Simulation summary

| formula | space group | theory | average volume per atom [Å³ per atom] | measured |
|---|---|---|---|---|
| monoclinic ZnInAsTe | Cc | r²SCAN+rVV10 | 28 | - |
| tetragonal Cu2ZnGeTe4 | I-42m | r²SCAN+rVV10 | 27 | - |
| trigonal Sc6Hf7Ti3AsTe31 | P3m1 | r²SCAN | 31 | - |
| trigonal cobalt silicide Co5Si | P-3m1 | r²SCAN | 11 | - |
| orthorhombic SrCa(CO3)2 | Pmc2_1 | r²SCAN | 12 | volume 12.24 Å³/atom (diffraction) |
| trigonal caesium tellurite | P321 | r²SCAN | 27 | - |
| triclinic MoSi7Se8S8 | P1 | r²SCAN+rVV10 | 25 | - |
| orthorhombic LiAl7As6S2 | Pbam | r²SCAN+rVV10 | 22 | - |